Simulation summary

Crystal, Symmetry, Case, observed, Functional, Remark, V/N [A^3/atom]
Zr4TiMg5, P4/mmm, -, -, PET-OMAD-S (machine-learned potential), -, 20.6
orthorhombic CrRh3, "Pmmn, No. 59", -, -, PET-OMat-S (machine-learned potential), -, 13.4
cubic Nb6InGa, "Pm-3, No. 200", -, -, GGA-PBEsol, -, 17.5
orthorhombic MoPtSi, "Cmmm, No. 65", -, -, HSE, -, 14.5
Ag8Cu, C2/m, +4.5% biaxial strain in the (100) plane, -, GFN1-xTB (tight binding), -, 19.0
rhombohedral manganese selenide, "R-3m, No. 166", -, MnSe (P63mc): volume = 24.70 Å³/atom (diffraction), r²SCAN, -, 19.9
orthorhombic RuOCl2, "Immm, No. 71", -, -, rVV10, -, 18.6
monoclinic NiAl2, "C2/m, No. 12", "(100) biaxial strain, ε = -0.75%", -, EAM (force field), -, 13.2
rhombohedral ScInS2, "R3m, No. 160", under 2 GPa pressure, -, SevenNet-l3i5 (machine-learned potential), -, 21.8
orthorhombic La4Ga3Sn, "Pmm2, No. 25", -, -, PET-OMat-S (machine-learned potential), -, 29.3
orthorhombic Al2NbB4, "Immm, No. 71", -, -, LDA, -, 9.3
RbCuC2, P4/mmm, -, volume = 24.47 Å³/atom (diffraction), r2SCAN+D3(BJ), -, 24.4
eta-AuSn4, "Ccce, No. 68", initial space group Ccce, AuSn4 (Aea2): volume = 24.84 Å³/atom (diffraction), TM, -, 24.5
tetragonal ZnMoF6, "I4/mmm, No. 139", -, -, PET-OMat-S (machine-learned potential), -, 16.5
tetragonal CrCu2ZnN, "P4/mmm, No. 123", "(001) biaxial strain, ε = -4.5%", -, r²SCAN, doubtful, 11.3
tetragonal Pd5Ag2Se, "I4mm, No. 107", -, -, PET-OMat-S (machine-learned potential), -, 16.6
USbTe, I4/mmm, -, USbTe (P4/nmm): volume = 28.15 Å³/atom (diffraction), GGA-PBEsol, -, 26.5
orthorhombic Nb9Cu, "Cmmm, No. 65", -, -, GGA-PBEsol, -, 16.9
Ti5Al2C3, R-3m, -1% uniaxial strain along [11-20], -, HSE, -, 12.9
tetragonal V3Zn2, "I4/mmm, No. 139", -, -, PET-MAD-S 1.6 (machine-learned potential), -, 13.3
tetragonal ScZr4TiGe4, "P4/m, No. 83", -, -, PET-OMat-S (machine-learned potential), -, 19.1
La2In2Ge2O, I4/mmm, -, -, SevenNet-0 (machine-learned potential), -, 24.4
tetragonal WFe3Ni4, "I4/mmm, No. 139", under 8 GPa pressure, -, SevenNet-l3i5 (machine-learned potential), -, 11.3
trigonal RbCuGeF6, "P312, No. 149", -, -, GGA-PBEsol, -, 16.8